Computed values

Compound & Space group & Case & Theory & Remark & Result & expt. \\
\hline
GeO$_8$SiSn$_2$ & Cmm2, orthorhombic & aluminum incorporated on the tin sublattice ($\mathrm{Al_{Sn}}$) (site 2 of 2), sublattice concentration 1/4 & PBE+D3(BJ) & doubtful: it includes the strain energy of another functional's geometry & substitutional energy -1.93 eV & - \\
AlAs & - & (110) film, about 8 Å thick, with Sb for the outermost As & HSE06 & - & theoretical energy gap 1.15 eV & - \\
WMo3N4 & P-6m2 & - & PBEsol & - & N(E) within ~0.4 eV of E$_F$ 0.385 states/eV per atom & - \\
rhombohedral Bi$_2$Se$_3$ & - & - & LDA & doubtful: it includes the strain energy of another functional's geometry & enthalpy of formation -0.35 eV per atom & formation enthalpy -33.9 kcal/mol (298 K, free-energy function of solid estimated, Knudsen effusion) \\
S$_2$Se$_2$SnTi & - & two-dimensional structure & PBE & - & cell length a 3.579 Å; unit-cell parameter b 6.497 Å; average distance from each atom to its closest neighbor 2.518 Å; thickness between the outermost atoms 3.131 Å; average distance from S to its 2 nearest neighbors 2.457 Å & - \\
(110)-oriented delta-NTi surface & - & 10.4 Å thick film & PBEsol & - & WF 3.22 eV & NTi (Fm-3m): work function 4.5 eV (approximate value) \\
(110)-oriented cubic GaP surface & - & 11.5 Å thick film & PBE0@PBE & - & ionization potential 6.09 eV & ionisation energy 6.01 eV ((110) face) \\
GaAlSe$_3$ (gallium aluminum selenide) & Cc, monoclinic & (010) facet, 6.8 Å thick film & PBEsol & doubtful: it includes the strain energy of another functional's geometry & surface energy σ 0.12 J/m² & - \\
PtCuAl$_4$ intermetallic & I422, tetragonal & ruthenium incorporated on the platinum sublattice ($\mathrm{Ru_{Pt}}$), sublattice concentration 1/4 & PBEsol & - & N(E) within ~0.4 eV of E$_F$ 0.382 states/eV per atom & - \\
TiMoN & I-4m2 & (100) surface, 4.2 Å film & LDA & doubtful: it includes the strain energy of another functional's geometry & surface energy σ 2.29 J/m² & - \\
GaAlP$_2$ (gallium aluminum phosphide) & R3m, rhombohedral & nickel incorporated on the aluminum sublattice ($\mathrm{Ni_{Al}}$), sublattice concentration 1/7 & MACE-MPA-0 (machine-learned potential) & - & substitutional energy 1.09 eV & - \\
GaB6As & C2 & neutral B vacancy (site 12 of 12), 32-atom cell & PBE & - & N(E) within ~0.4 eV of E$_F$ 0.110 states/eV per atom & - \\
TiMoSi$_2$ (titanium molybdenum silicide) & Pmn2$_1$, orthorhombic & (100) facet, 5.9 Å thick film & PBE & - & surface energy σ 1.89 J/m² & - \\
NaNbCl$_6$ (sodium niobium chloride) & P2$_1$/c, monoclinic & two-dimensional structure, 1-layer & PBE+D3(BJ) & - & average distance from each atom to its closest neighbor 2.417 Å; thickness between the outermost atoms 9.373 Å; cell length a 6.363 Å; unit-cell parameter b 6.784 Å & - \\
TaVNb$_2$O$_{10}$ (tantalum vanadium niobium oxide) & Pm, monoclinic & - & PBE & - & enthalpy of mixing ΔH$_{mix}$ from the Pmc21 end members TaNbO$_5$ and VNbO$_5$ 3.774 meV per atom & - \\
HgZnBiBr (mercury zinc bismuth bromide) & P3m1, trigonal & (11$\bar{2}$0) facet, 4.7 Å thick film & PBE+D3(BJ) & - & CBM depth below vacuum 3.76 eV & - \\
Hf$_2$VSe$_6$ (hafnium vanadium selenide) & C2/m, monoclinic & two-dimensional structure, 1-layer & PBE+D3(BJ) & - & enthalpy of formation -0.96 eV per atom & - \\
(100)-oriented ferroelectric orthorhombic HfO$_2$ surface & - & 5.2 Å thick film & HSE06@PBE & - & theoretical E$_g$^dir 5.944 eV & bulk HfO2 (monoclinic, P21/c): smallest direct gap 5.61 eV (powder, 300 K, diffuse reflectance) \\
CsCaH$_3$ (cesium calcium hydride) & R$\bar{3}$m, rhombohedral & neutral hydrogen-site vacancy ($\mathrm{V_{H}}$), 45-atom supercell, -1% in-plane biaxial strain, (111)-oriented in the ordered crystal's frame & LDA & - & mean outward relaxation of the nearest neighbours around the defect 0.026 Å; maximum host-atom displacement Δr$_{max}$ 0.051 Å & - \\
ScZnAlO4 & R3m & (11-20) surface, 8.0 Å film & PBE & doubtful: it includes the strain energy of another functional's geometry & surface energy σ 1.24 J/m² & - \\
TiMoN$_2$ (titanium molybdenum nitride) & P$\bar{3}$m1, trigonal & - & LDA & - & volume per atom 9.4 A^3/atom & - \\
RuIn$_3$ intermetallic & P4$_2$/mnm, tetragonal & (001) facet, 3.6 Å thick film & r2SCAN & - & average distance from each atom to its closest neighbor 2.695 Å; slab thickness between the outermost nuclei 3.784 Å; min. internuclear distance 2.347 Å & - \\
KAgIn$_2$Se$_2$ (potassium silver indium selenide) & P$\bar{3}$m1, trigonal & - & PBE & - & lowest Γ-point phonon frequency excluding acoustic modes (imaginary reported as negative) 43.72 cm⁻¹ & - \\
Ba4Hf2Zr2S11O & I4/mmm & - & SevenNet-0 (machine-learned potential) & - & volume per atom 25.0 A^3/atom & - \\
Ba$_3$HfTi$_2$O$_9$ (barium hafnium titanium oxide) & Pmm2, orthorhombic & neutral hafnium antisite on the barium site ($\mathrm{Hf_{Ba}}$) (site 2 of 2), 30-atom supercell, elemental reference states & r2SCAN & doubtful: it includes the strain energy of another functional's geometry & defect formation energy 2.57 eV & - \\
(0001)-oriented α-Ga$_2$O$_3$ surface & R$\bar{3}$c, rhombohedral & 6.7 Å thick film & revPBE & - & CBM depth below vacuum 3.78 eV & Ga2O3 (C2/m): electron affinity 4 eV \\
CoAg & R-3m & (11-20) surface, 6.8 Å film & PBE & - & N(E) within ~0.2 eV of E$_F$ 1.056 states/eV per atom; spin polarization around the Fermi energy -70.53 %; largest local magnetic moment (spin contribution) 1.872 μ_B & - \\
LiIn & Pm-3m & (110) surface, 9.4 Å film & optB86b-vdW & doubtful & N(E) within ~0.2 eV of E$_F$ 0.291 states/eV per atom & - \\
WMoCuAl$_5$ intermetallic & P4/mmm, tetragonal & neutral tungsten antisite on the aluminum site ($\mathrm{W_{Al}}$) (next to 8 Al and 4 W), 32-atom supercell, elemental reference states & PBEsol & - & defect formation energy 1.51 eV & - \\
Bi$_{13}$O$_{20}$ (bismuth oxide) & I23, cubic & neutral oxygen-site vacancy ($\mathrm{V_{O}}$) (3-fold site), supercell of 33 atoms, under bismuth-rich conditions & SevenNet-l3i5 (machine-learned potential) & - & defect formation energy 0.07 eV & - \\
NbMnP & Pnma & (010) surface, 7.1 Å film & RPBE & - & magnetic moment 0.39 μB per atom & - \\
Hf3ZrN4 & P4/mmm & neutral Zr vacancy, 32-atom cell & PBE & - & N(E) within ~0.4 eV of E$_F$ 0.265 states/eV per atom & - \\